With r2SCAN, we obtain for a (0001) slab of Cu3CaS3 (space group R-3, rhombohedral) a workfunction of 5.17 eV.
With Boltzmann transport at a constant relaxation time (r2SCAN's bands fitted to HSE06's, with spin-orbit coupling), we obtain for zinc-blende ZnS (space group F-43m) a (S²σ)_max for electron doping (CRTA, τ = 10 fs, T = 600 K) of 5.0 μW/(cm K²), a best-axis power factor S²σ at optimal electron doping at 600 K for a relaxation time of 10 fs of 5.0 μW/(cm K²), a power factor S²σ at optimal hole doping at 600 K for a relaxation time of 10 fs of 47.5 μW/(cm K²), a maximum p-type power factor along the best axis at 600 K (τ = 10 fs) of 47.5 μW/(cm K²), a conductivity effective mass m*_c at 600 K for a hole concentration of 10²¹ cm⁻³ of 0.81 m₀ and a Seebeck coefficient at 600 K and a hole concentration of 10²¹ cm⁻³ in the constant relaxation time approximation of 116.6 μV K⁻¹.
With r2SCAN, we obtain for the (010) surface of Ag2SiSe3 (space group Cc) a surface energy γ of 0.39 J/m².
Calculations on a (110) slab of IrCs2OCl5 (space group Cmcm, orthorhombic) with r2SCAN yield a surface energy γ of 0.15 J/m².
With DD-r2SCANH with spin-orbit coupling, we obtain for UMgPb2O6 (space group P21/c, monoclinic) a calculated band gap of 2.83 eV.
With derived from AMSET without the carriers' screening of phonons (r2SCAN's bands fitted to HSE06's, with spin-orbit coupling), and from the phonons' Boltzmann equation (r2SCAN+U), we obtain for W3Ca2O8 (space group Cm, monoclinic) a figure of merit zT at 600 K and optimal electron doping, with κ_l scaled from its 300 K value of 0.0335.
Calculations on ordered Cd0.25Zn0.75S (space group I-42m, tetragonal) (temperature: 300) with r2SCAN yield a r2SCAN-BTE phonon thermal conductivity at 300 K, maximised over all directions of 14.39 W/m-K, an average lattice thermal conductivity κ_L at 300 K without isotope scattering (Boltzmann transport equation, r2SCAN) of 14.73 W/m-K, a 4ph scattering rate Γ_4ph normalised by the total rate for heat-carrying modes at 300 K (BTE with r2SCAN force constants) of 16.8 %, a cutoff MFP giving half of the total lattice thermal conductivity at 300 K by the BTE with the r2SCAN meta-GGA of 223.8 nm, a BTE-calculated LTC along the a axis at 300 K using r2SCAN of 14.39 W/m-K and a BTE-calculated b-direction phonon thermal conductivity κ_ph at 300 K in r2SCAN of 14.39 W/m-K.
With HSE06, we obtain for CrMn5O8 (space group C2/m, monoclinic) a calculated lowest direct bandgap of 2.48 eV.
With Boltzmann equation in PET-MAD, on a structure that the potential relaxed and DFT didn't, we obtain for InSb (space group F-43m, cubic) (temperature: 300) a coherence (tunnelling) conductivity normalised to total κ_L at 300 K (BTE, MLIP force constants) of 1.12 %, a 4ph share of the total scattering rate of heat-carrying phonons at 300 K (phonon BTE with an ML potential) of 20.5 %, a phonon MFP at 50% of cumulative κ_L at 300 K from the Boltzmann transport equation with an MLIP of 299.7 nm, a 300 K lattice thermal conductivity (LTC) along a from the Peierls–Boltzmann equation using a machine-learned potential of 16.43 W/m-K, a MLIP-based phonon thermal conductivity in the b direction at 300 K from Boltzmann transport theory of 16.43 W/m-K and a c-axis phonon thermal conductivity κ_ph at T = 300 K (Boltzmann transport equation, MLFF) of 16.43 W/m-K. As measured, it has a thermal conductivity of 16 W/(m K) (300 K, lattice part) and a thermal conductivity of 20 W/(m K) (300 K).
With r2SCAN, we obtain for Tl2Pd3S2 (space group R-3m, rhombohedral) a Fermi velocity (RMS average) of 3.63 10⁵ m/s, an unscreened plasma frequency along a of 2.94 eV, a plasma frequency ω_p along b of 2.94 eV and a plasma energy along the c direction of 2.70 eV.
With PBEsol, we obtain for WTa4 (space group I4/m, tetragonal) (wavelength: 1064, thickness: 10) a yellowness (b*) of 0.0, a C* of 0.0, a planar-surface α_s of 34 %, a daylight transmittance at a film thickness of 10 nm of 25 %, a spectral bandwidth of optical hyperbolicity of 0.00 eV and a reflectance difference between polarizations at 1064 nm of 2 points.
With r2SCAN, we obtain for Ca2Pd2In (space group C2/c) a V/N of 22.9 Å^3/atom.
Calculations on Al12Pd7Y2 (space group P-6, hexagonal) with r2SCAN, from the Fermi surface yield a ⟨ω_p⟩ of 3.46 eV.
Calculations on GaPdLu (space group Pnma, orthorhombic) with r2SCAN yield a V/N of 18.6 Å^3/atom.
With r2SCAN+U, we obtain for MnMgBi2O6 (space group R3, rhombohedral) a B_0 of 114 GPa.
Calculations on HgAg2GeTe2Se2 (space group C2, monoclinic) with r2SCAN yield a mass density of 6.36 g cm⁻³, an energy relative to competing phases of 25 meV per atom and a cohesive energy E_c of 2.64 eV per atom.
With r2SCAN, we obtain for Cu2Sb-type AlMnGe (space group P4/nmm, tetragonal) a resistivity scaling figure of merit ρ_0 × λ of 20.0 10⁻¹⁶ Ω m², a minimum ρλ over the transport axes of 18.8 10⁻¹⁶ Ω m², a ρ × λ (worst-case axis) of 20.7 10⁻¹⁶ Ω m² and a current spin polarization P (majority minus minority) of 43 %.
With HSE06, we obtain for V2Ba3O8 (space group R-3m, rhombohedral) a calculated lowest direct bandgap of 5.55 eV. As measured, V2Ba3O8 (R-3m) has a band gap of 3.57 eV (powder, UV-vis diffuse reflectance).
Calculations on ZrCl2 (space group P63/mmc, hexagonal) with a model fitted to full electron-phonon transport (PBEsol, on bands fitted to HSE06's, with spin-orbit coupling) yield a p-type PF_max (averaged over directions, model fitted to full electron-phonon matrix elements) of 88 μW/(cm K²).
With HISS, we obtain for CaGe2O3 (space group Pnma, orthorhombic) a band gap calculated with HISS of 3.40 eV and a calculated HISS minimum direct gap minus fundamental gap of 0.16 eV.
With isotropic Eliashberg theory in r2SCAN, we obtain for CoHoGe3 (space group Cmmm, orthorhombic) a T_c (isotropic Migdal–Eliashberg) of 2.8 K.
Calculations on ReVO4 (space group C2/m, monoclinic) with r2SCAN yield a mass density of 8.09 g cm⁻³, an energy relative to competing phases of -17 meV per atom, a cohesive energy E_c of 6.09 eV per atom and a DOS at E_F of 0.21 per eV per atom.
Calculations on Sn3S2Br2 (space group C2/m, monoclinic) with optB86b-vdW yield a ΔH_f of -0.62 eV per atom.
Calculations on GaInZnO4 (space group R3m, rhombohedral) with strained cells' levels (r2SCAN, without spin-orbit coupling) yield an electron DP constant of 5.8 eV.